At the BLYP level, the (010) facet of orthorhombic Pt2Hf3Sc [Pmc21] (8.1 Å film) shows a density of states within about 0.2 eV of the Fermi level of 1.158 states/eV per atom.

According to HSEsol, a neutral Si vacancy (site 3 of 5) in triclinic Ge10Si5C [P1] (32-atom cell) has a density of states within about 0.4 eV of the Fermi level of 0.119 states/eV per atom.

At the r2SCAN+SOC level, SnSi4Ge4C [Cm] (remark: doubtful: it includes the strain energy of another functional's geometry) shows an energy of mixing from SnSi8C and SnGe8C in the Cm structure of -20.56 meV/atom.

At the HSE06 level, the (010) facet of monoclinic AgMgCl3 [P21/m] (13.0 Å film) shows an electron affinity of 3.08 eV.

According to HSE06, rhombohedral BiLuO3 [R3c] has a theoretical smallest direct gap of 4.638 eV.

Experiment gives undoped ZnSnO3 (R-3) a band gap of 3.7 eV (powder, optical absorption). According to LDA+U, Ta on the Sn site in ilmenite zinc metastannate (25% Ta) has a theoretical widest gap near the Fermi level of 1.909 eV and a theoretical gap between filled and empty levels of 0.000 eV.

According to HSE06, trigonal SnMo3S7Te [P3m1] has a density of states within about 0.4 eV of the Fermi level of 0.055 states/eV per atom.

At the SevenNet-l3i5 (machine-learned potential) level, orthorhombic Sn4Pd11Al [Ama2] (far pair) shows an interaction energy of the pair (negative for attraction) of 0.209 eV.

At the r2SCAN+D3(BJ) level, monoclinic MoWS3Te [Pm] shows a theoretical widest gap near the Fermi level of 0.695 eV and a theoretical gap between filled and empty levels of 0.695 eV.

At the r2SCAN level, Ti on the Nb site in cubic CoMoNb2 [Fm-3m] (1 in 16) shows a substitution energy of -0.41 eV.

According to HSE06, tetragonal AuNaC2 [P4/mmm] has a theoretical widest gap near the Fermi level of 2.019 eV and a theoretical gap between filled and empty levels of 2.019 eV.

At the r2SCAN level, monoclinic TiO (titanium monoxide) [Pm] shows a density of states within about 0.4 eV of the Fermi level of 0.222 states/eV per atom.

At the r2SCAN+D3(BJ) level, a neutral Ge vacancy in half-Heusler IrNbGe [F-43m] (48-atom cell) shows a net spin moment of the cell of 2 μB and a largest spin moment on one atom of 0.138 μB.

According to PBEsol, monoclinic CdZn3Mg4Te8 [C2] has a volume of 31.4 Å³ per atom.

According to optB88-vdW, Hf on the Ca site in monoclinic Pt9Ca2Sr [C2/m] (1 in 6) has a density of states within about 0.4 eV of the Fermi level of 0.610 states/eV per atom.

According to r2SCAN+D3(BJ), the (100) surface of SrO2 [Cmcm] (5.2 Å film) has a surface energy of 0.51 J/m².

According to PBEsol, tetragonal Pt4Co [I4/m] has a transverse speed of sound in a polycrystal of 2.222 km/s and an elastic Debye temperature of 306.2 K.

According to HSE06, neutral antisite Te on the Se sublattice in cubic Zn4SeTe3 [P-43m] (32-atom cell) has a theoretical widest gap near the Fermi level of 2.122 eV and a theoretical gap between filled and empty levels of 2.122 eV.

According to r2SCAN, neutral antisite Mo on the Ta sublattice (site 1 of 2) in rhombohedral Mo3Ta4 [R-3m] (28-atom cell) has a largest shift of a host atom of 0.038 Å.

According to r2SCAN+SOC, the (110) facet of cubic InPdPtCa [F-43m] (9.4 Å film) has a work function of 3.11 eV.

At the PBEsol level, monoclinic Li3Pt3Ca5Sr [Cm] shows a density of states within about 0.4 eV of the Fermi level of 0.547 states/eV per atom and an energy of mixing from Sr2PtLi and Ca2PtLi in the R3m structure of 0.414 meV/atom.

According to LDA, Ti on the vanadium site in cubic MnMoV2 [Fm-3m] (6.25% Ti) has a density of states within about 0.4 eV of the Fermi level of 0.650 states/eV per atom.

At the HSE12s level, tetragonal Pt3LaSb [I4mm] shows a density of states within about 0.2 eV of the Fermi level of 0.448 states/eV per atom.

According to TM, monoclinic Ni5Pt3GeSi3 [Pm] has a density of states within about 0.4 eV of the Fermi level of 0.239 states/eV per atom.